Calculated properties

## NdMnGe in P4/nmm
GGA-PBEsol results
remark: not the ground state
total magnetic moment per atom: 1.82 Bohr magnetons per atom

## MnCu4ZnGa2 in P4/mmm
HISS results
total magnetic moment per atom: 0.52 Bohr magnetons per atom

## Fe6AlGa in P4/mmm, 1 + 1 superlattice
HSE results
remark: doubtful: the cells may be in different spin or electronic states, so their differences needn't come from the stated change
total magnetic moment per atom: 2.02 Bohr magnetons per atom

## RuCoCuGa in #99
DFT-LDA results
total magnetic moment per atom: 0.40 Bohr magnetons per atom

## ScTiAu2 in #25, 1/1 superlattice
r²SCAN results
total magnetic moment per atom: 0.40 Bohr magnetons per atom

## LaPrS2Cl2 in #99, 1/1 superlattice
MGGAC results
total magnetic moment per atom: 0.33 Bohr magnetons per atom

## MoWIr2Co4 in #38, 1/1 superlattice
GGA-PBEsol results
total magnetic moment per atom: 0.16 Bohr magnetons per atom

## HfFeAg4 in #216
GGA-PBEsol results
total magnetic moment per atom: 0.34 Bohr magnetons per atom

## NbFeCo4 in #216
r²SCAN results
total magnetic moment per atom: 1.36 Bohr magnetons per atom

## post-perovskite CaIrO3
HSEsol results
total magnetic moment per atom: 0.20 Bohr magnetons per atom
observed: saturation moment per atom 0.008 μB (polycrystal, 5 K, SQUID magnetometry)

## M'-GdTaO4
PBEsol+SOC results
total magnetic moment per atom: 1.16 Bohr magnetons per atom
observed: GdTaO4 (C2/c): saturation moment per atom 1.147 μB (powder, saturating magnetisation at 2 K and 9 T)

## TaNbFe2Ni4 in #123, 1/1 superlattice
SCAN results
total magnetic moment per atom: 0.23 Bohr magnetons per atom